Task: estimate the GGA-PBEsol result for Ag [Fm-3m].
Answer: second-order elastic constant C44 52.67 GPa, Poisson's ratio from the Hill-averaged bulk and shear moduli 0.368, longitudinal wave velocity of the polycrystalline aggregate 3.921 km s⁻¹, shear sound speed (polycrystalline) 1.792 km s⁻¹ and θD from elastic constants 235.3 K
As measured, it has a C44 of 46.5 GPa (single crystal, 300 K), a Poisson's ratio of 0.37 (polycrystal, 295 K), a longitudinal speed of sound of 3.65 km/s (polycrystal, 295 K), a transverse speed of sound of 1.61 km/s (polycrystal, 295 K) and a Debye temperature of 227 K (from the heat capacity).

Q: What does GFN1-xTB (tight binding) give for Ga4InP5 [I-4m2, #119]?
A: The second-order elastic constant C44 is 47.43 GPa, the Poisson's ratio from the Hill-averaged bulk and shear moduli is 0.276, the theoretical Vickers hardness (Hv, empirical model) is 5.685 GPa, the longitudinal wave velocity of the polycrystalline aggregate is 5.544 km s⁻¹, the shear sound speed (polycrystalline) is 3.082 km s⁻¹ and the θD from elastic constants is 359.4 K.

Task: estimate the r²SCAN result for B2 YRh [Pm-3m].
Answer: second-order elastic constant C44 37.85 GPa, Poisson's ratio from the Hill-averaged bulk and shear moduli 0.358, longitudinal wave velocity of the polycrystalline aggregate 4.554 km s⁻¹, shear sound speed (polycrystalline) 2.140 km s⁻¹ and θD from elastic constants 264.6 K

Task: estimate the GFN1-xTB (tight binding) result for wurtzite InP [P6_3mc, #186].
Answer: second-order elastic constant C44 20.20 GPa, Poisson's ratio from the Hill-averaged bulk and shear moduli 0.333, theoretical Vickers hardness (Hv, empirical model) 3.834 GPa, longitudinal wave velocity of the polycrystalline aggregate 4.735 km s⁻¹, shear sound speed (polycrystalline) 2.367 km s⁻¹ and θD from elastic constants 264.5 K
In experiments on InP (F-43m), the Poisson's ratio is 0.36, the microindentation hardness is 540 kgf/mm², or 5.3 GPa, the longitudinal speed of sound is 5.13 km/s and the Debye temperature is 321 K. In experiments on InP (zincblende, F-43m), the transverse speed of sound is 3.1 km/s (300 K).

Q: What does AM05 give for CsGeCl3 [Pm-3m] (on the lattice of CsGeBr3)?
A: The second-order elastic constant C44 is 9.69 GPa, the Poisson's ratio from the Hill-averaged bulk and shear moduli is 0.202, the longitudinal wave velocity of the polycrystalline aggregate is 2.968 km s⁻¹, the shear sound speed (polycrystalline) is 1.814 km s⁻¹ and the θD from elastic constants is 184.8 K.

Q: What does MACE-MPA-0 (machine-learned potential) give for MoW2O9 [P-3m1, #164]?
A: The second-order elastic constant C44 is 179.0 GPa.

Task: estimate the SevenNet-l3i5 (machine-learned potential) result for InAlO3 [R3c].
Answer: second-order elastic constant C44 83.13 GPa

Task: estimate the DFT-LDA result for Al2NP [P3m1].
Answer: second-order elastic constant C44 50.54 GPa, Poisson's ratio from the Hill-averaged bulk and shear moduli 0.295, theoretical Vickers hardness (Hv, empirical model) 8.797 GPa, longitudinal wave velocity of the polycrystalline aggregate 8.457 km s⁻¹, shear sound speed (polycrystalline) 4.558 km s⁻¹ and θD from elastic constants 619.1 K

Task: estimate the MACE-MPA-0 (machine-learned potential) result for GaIn3Sb2As2 [P3m1, #156].
Answer: second-order elastic constant C44 17.88 GPa, Poisson's ratio from the Hill-averaged bulk and shear moduli 0.307, theoretical Vickers hardness (Hv, empirical model) 3.001 GPa, longitudinal wave velocity of the polycrystalline aggregate 3.665 km s⁻¹, shear sound speed (polycrystalline) 1.934 km s⁻¹ and θD from elastic constants 203.7 K

Q: What does PET-OMAD-S (machine-learned potential) give for Zn3Hg2S4Se [R3m, #160]?
A: The second-order elastic constant C44 is 20.77 GPa, the Poisson's ratio from the Hill-averaged bulk and shear moduli is 0.339, the longitudinal wave velocity of the polycrystalline aggregate is 3.986 km s⁻¹, the shear sound speed (polycrystalline) is 1.969 km s⁻¹ and the θD from elastic constants is 234.2 K.

Task: estimate the GGA-PBEsol result for rock-salt LaSb [Fm-3m, #225].
Answer: second-order elastic constant C44 18.14 GPa

Q: What does SevenNet-l3i5 (machine-learned potential) give for TiSc3O6 [P-62m, #189]?
A: The second-order elastic constant C44 is 28.99 GPa, the Poisson's ratio from the Hill-averaged bulk and shear moduli is 0.356, the longitudinal wave velocity of the polycrystalline aggregate is 6.959 km s⁻¹, the shear sound speed (polycrystalline) is 3.287 km s⁻¹ and the θD from elastic constants is 453.3 K.

Task: estimate the SevenNet-l3i5 (machine-learned potential) result for Ge3C2Si [P63/mmc].
Answer: second-order elastic constant C44 8.44 GPa

Task: estimate the MACE-MPA-0 (machine-learned potential) result for PbCdCa3Li3 [R-3m, #166].
Answer: second-order elastic constant C44 7.84 GPa, Poisson's ratio from the Hill-averaged bulk and shear moduli 0.311, longitudinal wave velocity of the polycrystalline aggregate 3.195 km s⁻¹, shear sound speed (polycrystalline) 1.674 km s⁻¹ and θD from elastic constants 183.5 K

Q: What does SevenNet-l3i5 (machine-learned potential) give for TiSiC2 [R3m]?
A: The second-order elastic constant C44 is 35.53 GPa and the Poisson's ratio from the Hill-averaged bulk and shear moduli is 0.331.

Q: What does PET-MAD-S 1.6 (machine-learned potential) give for GeSi4C5 [I-4, #82]?
A: The second-order elastic constant C44 is 223.8 GPa, the Poisson's ratio from the Hill-averaged bulk and shear moduli is 0.167, the theoretical Vickers hardness (Hv, empirical model) is 25.80 GPa, the longitudinal wave velocity of the polycrystalline aggregate is 10.58 km s⁻¹, the shear sound speed (polycrystalline) is 6.689 km s⁻¹ and the θD from elastic constants is 995.7 K.

Q: What does GFN1-xTB (tight binding) give for Al5P4As [I-4m2, #119]?
A: The second-order elastic constant C44 is 47.22 GPa, the Poisson's ratio from the Hill-averaged bulk and shear moduli is 0.277, the theoretical Vickers hardness (Hv, empirical model) is 5.459 GPa, the longitudinal wave velocity of the polycrystalline aggregate is 6.743 km s⁻¹, the shear sound speed (polycrystalline) is 3.743 km s⁻¹ and the θD from elastic constants is 446.6 K.

Task: estimate the r²SCAN result for Mo [Im-3m].
Answer: second-order elastic constant C44 104.7 GPa, Poisson's ratio from the Hill-averaged bulk and shear moduli 0.302, longitudinal wave velocity of the polycrystalline aggregate 6.591 km s⁻¹, shear sound speed (polycrystalline) 3.510 km s⁻¹ and θD from elastic constants 466.4 K
Measurements on it find a C44 of 108.9 GPa (bcc, single crystal, listed beside 0 K calculations), a Poisson's ratio of 0.31 (bcc, 298 K), a longitudinal speed of sound of 6286 m/s, a transverse speed of sound of 3350 m/s (298 K) and a Debye temperature of 380 K (bcc, 298 K).

Task: estimate the SevenNet-l3i5 (machine-learned potential) result for ZnLa2SiO6 [P4/mmm, #123].
Answer: second-order elastic constant C44 61.79 GPa

Q: What does GGA-PBEsol give for Cd3SSe2 [P-3m1, #164]?
A: The second-order elastic constant C44 is 37.56 GPa, the Poisson's ratio from the Hill-averaged bulk and shear moduli is 0.313, the longitudinal wave velocity of the polycrystalline aggregate is 4.174 km s⁻¹, the shear sound speed (polycrystalline) is 2.178 km s⁻¹ and the θD from elastic constants is 260.8 K.

Q: What does r2SCAN+rVV10 give for W [Im-3m]?
A: The second-order elastic constant C44 is 155.8 GPa.
In the lab, it shows a C44 of 152 GPa (cubic, single crystal).

Q: What does PET-OMat-S (machine-learned potential) give for AlCoCu2 [P3m1, #156]?
A: The second-order elastic constant C44 is 60.58 GPa, the Poisson's ratio from the Hill-averaged bulk and shear moduli is 0.318, the longitudinal wave velocity of the polycrystalline aggregate is 5.392 km s⁻¹, the shear sound speed (polycrystalline) is 2.788 km s⁻¹ and the θD from elastic constants is 403.1 K.

Q: What does optB86b-vdW give for Al2RhLi [Fm-3m, #225]?
A: The second-order elastic constant C44 is 100.2 GPa, the Poisson's ratio from the Hill-averaged bulk and shear moduli is 0.289, the longitudinal wave velocity of the polycrystalline aggregate is 6.389 km s⁻¹, the shear sound speed (polycrystalline) is 3.478 km s⁻¹ and the θD from elastic constants is 483.8 K.

Task: estimate the PET-OMat-S (machine-learned potential) result for α-quartz GeO2.
Answer: second-order elastic constant C44 34.72 GPa, Poisson's ratio from the Hill-averaged bulk and shear moduli 0.205, longitudinal wave velocity of the polycrystalline aggregate 4.299 km s⁻¹, shear sound speed (polycrystalline) 2.617 km s⁻¹ and θD from elastic constants 353.9 K
As measured, it has a C44 of 38.6 GPa (single crystal, Brillouin scattering), a longitudinal speed of sound of 4.1 km/s (α-quartz, polycrystal) and a transverse speed of sound of 2.55 km/s (α-quartz, polycrystal). As measured, GeO2 (amorphous, vitreous) has a Poisson's ratio of 0.19 (77 K). As measured, GeO2 (tetragonal, P42/mnm) has a Debye temperature of 870 K.

Task: estimate the PET-OMat-S (machine-learned potential) result for Al2CTe [R3m, #160].
Answer: second-order elastic constant C44 18.95 GPa

Q: What does MACE-MPA-0 (machine-learned potential) give for Li2CdSnPb2 [R3m]?
A: The second-order elastic constant C44 is 8.01 GPa, the Poisson's ratio from the Hill-averaged bulk and shear moduli is 0.387, the longitudinal wave velocity of the polycrystalline aggregate is 2.286 km s⁻¹, the shear sound speed (polycrystalline) is 0.983 km s⁻¹ and the θD from elastic constants is 113.0 K.

Q: What does PET-MAD-S 1.6 (machine-learned potential) give for SnSi5 [P3m1, #156]?
A: The second-order elastic constant C44 is 39.24 GPa.

Q: What does SevenNet-l3i5 (machine-learned potential) give for Pd3Ir [P-6m2, #187]?
A: The second-order elastic constant C44 is 51.35 GPa.

Q: What does PET-OMat-S (machine-learned potential) give for NaLaPI [P4/mmm] (on the lattice of NaLaAsI)?
A: The second-order elastic constant C44 is 13.95 GPa, the Poisson's ratio from the Hill-averaged bulk and shear moduli is 0.242, the longitudinal wave velocity of the polycrystalline aggregate is 3.855 km s⁻¹, the shear sound speed (polycrystalline) is 2.249 km s⁻¹ and the θD from elastic constants is 234.6 K.

Task: estimate the GGA-PBE result for rock-salt NbN.
Answer: second-order elastic constant C44 83.68 GPa, Poisson's ratio from the Hill-averaged bulk and shear moduli 0.310, longitudinal wave velocity of the polycrystalline aggregate 7.708 km s⁻¹, shear sound speed (polycrystalline) 4.046 km s⁻¹ and θD from elastic constants 609.8 K
Experiment gives it a C44 of 117 GPa (295 K, neutron scattering), a Poisson's ratio of 0.26 (sound velocity) and a Debye temperature of 363 K (calorimetric, heat capacity). Experiment gives NbN (hexagonal epsilon-NbN, P63/mmc) a longitudinal speed of sound of 8.77 km/s (ceramic, 300 K, ultrasonic interferometry) and a transverse speed of sound of 4.91 km/s (ceramic, 300 K, ultrasonic interferometry).

Task: estimate the MACE-MPA-0 (machine-learned potential) result for AlGaSc2N4 [P3m1, #156].
Answer: second-order elastic constant C44 52.63 GPa

Task: estimate the SevenNet-0 (machine-learned potential) result for Zr3HfS8 [P-4m2, #115].
Answer: second-order elastic constant C44 7.14 GPa